Simulation summary

Calculations on W3MoO12 in P4 with r2SCAN+rVV10 yield a volume of 13 Å³ per atom.
With SevenNet-0 (machine-learned potential), we obtain for YFe<sub>5</sub> in P6/mmm, No. 191 (ε<sub>biax</sub> = -3% in the (0001) plane) a volume of 14 Å³ per atom. In the lab, unstrained YFe5 (P6/mmm) shows a volume of 13.90 Å³/atom (diffraction).
With SevenNet-l3i5 (machine-learned potential), we obtain for In<sub>2</sub>Al<sub>5</sub>Sb<sub>7</sub> in I-4m2, No. 119 a volume of 32 Å³ per atom.
With r2SCAN meta-GGA, we obtain for Y<sub>3</sub>Au<sub>4</sub> in R-3, No. 148 a volume of 22 Å³ per atom.
Calculations on rocksalt strontium monotelluride in Fm-3m, No. 225 (ε<sub>biax</sub> = -1.6% in the (001) plane) with r2SCAN meta-GGA yield a volume of 37 Å³ per atom.
Calculations on In5PAs4 in I-4m2 with PET-OMat-S (machine-learned potential) yield a volume of 29 Å³ per atom.
With DFT (PBE), we obtain for ordered Sc<sub>0.5</sub>In<sub>0.5</sub>N in P3m1, No. 156 a volume of 15 Å³ per atom.
With DFT (PBE), we obtain for ordered ZnSnP<sub>1.5</sub>As<sub>0.5</sub> in C2, No. 5 a volume of 24 Å³ per atom.
With PBE+U, we obtain for Ca2Fe3O5 in C2/m a volume of 12 Å³ per atom.
With rSCAN, we obtain for Mg<sub>2</sub>PtPd in Fm-3m, No. 225 (+1% [111] uniaxial strain) a volume of 16 Å³ per atom.
With r2SCAN meta-GGA, we obtain for Nb5MoC3B3 in P3m1 a volume of 12 Å³ per atom.
Calculations on Sr3Zr3Co2Ni2 in Cm (+0.5% biaxial strain in the (100) plane) with PET-OMat-S (machine-learned potential) yield a volume of 24 Å³ per atom.
Calculations on Zr8Al2C3N3 in P-3m1 with DFT (PBEsol) yield a volume of 14 Å³ per atom.
With DFT (PBEsol), we obtain for NbVC in P3m1, No. 156 (ε<sub>biax</sub> = +4.5% in the (11-20) plane) a volume of 13 Å³ per atom.
With r2SCAN meta-GGA, we obtain for Ba3Hf2SnO9 in P4/mmm (at 4 GPa) a volume of 14 Å³ per atom.
With rigid-ion Morse (force field), we obtain for ZnAl<sub>2</sub>SiO<sub>6</sub> in P-6m2, No. 187 (P = 3 GPa) (remark: doubtful: it relaxed to a cell whose proportions differ from the given one's by over 8%) a volume of 9 Å³ per atom.